Within PET-OMat-S (machine-learned potential), CoCuSn2 [P-3m1] is found to have a formation energy of -0.03 eV/atom.
triclinic C30H36Br2N2O4 [P-1] was studied in HSE06+D3, where its lattice constant b equals 8.269 angstrom, its lattice constant c equals 18.26 angstrom, its mass density equals 1.556 g/cc and its mean NN distance equals 1.168 angstrom. In experiments on it, a = 4.681, b = 8.334, c = 18.206 Å (153 K, X-ray diffraction, on the paper's own axes).
Within HSE06, orthorhombic Rb4Mg2SnSi [Amm2] (with the lattice vectors of Cs4Mg2SnSi) is found to have a calculated minimum direct band gap of 0.424 eV.
Within LDA, tetragonal SrPd2CdAl [I-4m2] is found to have a volume per atom of 20.2 Å^3/atom.
NiAs-type aluminum arsenide (uniaxial strain ∥ [0001]: -2%) was studied in OFR2, where its mean density of states in a window of roughly ±0.2 eV centred on EF equals 0.148 states/eV per atom, its total energy per atom referenced to zero strain equals 2.681 meV atom⁻¹ and its uniaxial tensile stress (negative in compression) equals -2.702 GPa.
Within PET-OMat-S (machine-learned potential), Cr4Zn2CAs [P-3m1] is found to have a Voigt–Reuss–Hill shear modulus of 63.87 GPa, a Young's modulus (Voigt–Reuss–Hill average) of 171.2 GPa, a second-order elastic constant C11 of 236.6 GPa, a second-order elastic constant C12 of 135.0 GPa, a second-order elastic constant C13 of 144.1 GPa and a second-order elastic constant C33 of 299.1 GPa.
YLuZn2P2O2 [P2/m] was studied in r2SCAN, where its formation energy equals -2.08 eV/atom.
Within r2SCAN, tetragonal Ti3Ru [P4/mmm] is found to have a mass density of 6.422 g/cc, a mean NN distance of 2.696 angstrom, a lattice parameter a of 3.067 angstrom, a lattice constant c of 6.724 angstrom and a shortest distance between ruthenium and a neighbouring atom of 2.645 angstrom.